| Formula | Symmetry | Case | Theory | Remark | Result | experiment |
|---|---|---|---|---|---|---|
| B1 ZrN | - | (110) face, slab thickness = 6.5 Å | PBE | - | mean NN distance 2.184 Å; slab thickness between the outermost nuclei 4.701 Å; shortest interatomic distance d_min 2.164 Å | - |
| trigonal ordered W0.5Mo0.5Se0.5Te1.5 | #156 | neutral oxygen interstitial (O_i), 24-atom supercell, elemental reference states | PBE | doubtful: it includes the strain energy of another functional's geometry | E_f -0.44 eV | - |
| AlN | - | (10-10) face, slab thickness = 10.8 Å | rVV10 | - | E_vac − E_VBM 5.79 eV | AlN (P63mc): ionisation energy = 9.5 eV (air-exposed epitaxial film, unchanged after sputter and anneal, synchrotron ARUPS) |
| monoclinic ordered Ga0.2Al0.8P0.8As0.2 | #8 | (010) face, slab thickness = 5.9 Å | LDA | - | electron affinity χ 5.31 eV | - |
| rhombohedral BiSb | #160 | (11-20) face, slab thickness = 4.5 Å | PET-OMAD-S (machine-learned potential) | - | surface energy per unit area 0.29 J/m^2 | - |
| trigonal SrMg2Bi2 | #164 | - | PBE | - | mean atomic volume 32.7 Å³/atom | - |
| trigonal ordered Cd0.5Zn0.5Se | #156 | - | PBEsol | - | cell length a 4.121 Å; cell parameter along the c axis 6.825 Å | - |
| rhombohedral Sb | R-3m | (0001) surface, 11.0 Å film | r2SCAN | - | surface energy per unit area 0.16 J/m^2 | - |
| rhombohedral PbSi4C5 | #160 | - | PBE | - | cell length a 3.219 Å; cell parameter along the c axis 39.97 Å | - |
| BiSb3S3Te3 | - | substitutional magnesium on the antimony site (Mg_Sb) (site 2 of 3) in a sheet, site fraction 1/6 | LDA | - | calculated widest band gap in the vicinity of the Fermi level 0.564 eV; calculated highest occupied to lowest unoccupied eigenvalue gap 0.000 eV | - |
| monoclinic WMo2S6 | #8 | freestanding sheet, 1L | HSE06@PBE | - | calculated minimum vertical band gap 2.405 eV | - |
| trigonal ordered W0.5Mo0.5S2 | #164 | neutral molybdenum-on-tungsten antisite (Mo_W), 48-atom supercell | PBE+D3(BJ) | - | mean radial displacement of the defect's first coordination shell (positive outward) -0.002 Å; largest displacement of a host atom 0.005 Å | - |
| Ni | - | - | PBE | - | net spin moment 0.63 μB per atom | saturation moment per atom = 0.604 μB (fcc) |
| Y2ScInN4 | I-4m2 | C substituting for N (next to 1 In, 2 Sc and 3 Y), 1 in 16 | r2SCAN | doubtful: it includes the strain energy of another functional's geometry | ΔE_sub 3.74 eV | - |
| ScN | - | (001)-oriented slab, thickness: approx. 14 Å | PBE | - | electron affinity χ 3.56 eV | - |
| monoclinic PbSnTe2 | #12 | (010) face, slab thickness = 6.9 Å | MACE-MPA-0 (machine-learned potential) | - | surface energy per unit area 0.36 J/m^2 | - |
| tetragonal InAl2Sb3 | #119 | (100) face, slab thickness = 4.4 Å | r2SCAN | - | electron affinity χ 3.68 eV | - |
| tetragonal Cu2CdSiSe4 | #82 | neutral missing copper atom (v_Cu) (site 2 of 2), 32-atom supercell | PBEsol | - | mean radial displacement of the defect's first coordination shell (positive outward) -0.141 Å; largest displacement of a host atom 0.163 Å | - |
| CdCl2-type CoCl2 | - | freestanding sheet, 1L | LDA+U | doubtful: the run may have ended in a false, metastable or unconverged electronic or spin state | calculated energy gap 0.00 eV | CoCl2 (R-3m): band gap = 3.9 eV (film, 1 layer, scanning tunnelling spectroscopy at low temperature) |
| orthorhombic Ta2O5 | #65 | - | PBEsol | - | calculated energy gap 2.06 eV | Ta2O5 (phase not stated): band gap = 3.9 eV |
| PdSi | P4/nmm | (001) surface, 10.1 Å film | PW91 | doubtful: it includes the strain energy of another functional's geometry | surface energy per unit area 0.91 J/m^2 | - |
| Hf4S4TeSe3 | P1 | - | LDA | doubtful: it includes the strain energy of another functional's geometry | formation energy per atom -1.54 eV atom⁻¹ | - |
| chalcopyrite CuGaTe2 | I-42d | - | PBE | - | cell length a 6.093 Å; cell parameter along the c axis 12.16 Å; density 5.715 g/cm^3; mean NN distance 2.615 Å; shortest interatomic distance d_min 2.592 Å | a = 6.013, c = 11.92 Å (chalcopyrite), density = 5.99 g/cm³ (chalcopyrite) |
| triclinic GaAl2AsSb2 | #1 | neutral aluminum self-interstitial (Al_i), 24-atom supercell, elemental reference states | r2SCAN | doubtful: it includes the strain energy of another functional's geometry | E_f 1.96 eV | - |
| TiPtSi | F-43m | - | TASK | - | electron effective mass 0.55 m0 | - |
| eta-AuSn4 | Ccce | (001) surface, 12.9 Å film | r2SCAN | - | work function 4.29 eV | - |
| orthorhombic ZnSiN2 | #33 | - | PBEsol | - | mean atomic volume 10.3 Å³/atom | - |
| θ-Al2Cu | - | substitutional gallium on the aluminum site (Ga_Al), site fraction 1/16 | PBE | - | DOS within ~0.4 eV of EF 0.348 states/eV per atom | - |
| rhombohedral ordered Ge0.875Si0.125 | #160 | neutral missing germanium atom (v_Ge) (site 2 of 7), 32-atom supercell | optB88-vdW | - | calculated highest occupied to lowest unoccupied eigenvalue gap 0.000 eV | - |
| rhombohedral PtTe | #166 | neutral tellurium self-interstitial (Te_i), supercell size: 28 atoms, chemical potential limit: Te-rich | PET-OMat-S (machine-learned potential) | - | E_f 1.39 eV | - |
| rhombohedral NaBiO3 | #167 | - | r2SCAN | - | electron effective mass 0.69 m0 | - |
| hexagonal InAl3C3 | #187 | substitutional nitrogen on the carbon site (N_C) (5-fold site), N doping level: 16.7% | PBE | - | DOS within ~0.4 eV of EF 0.206 states/eV per atom | - |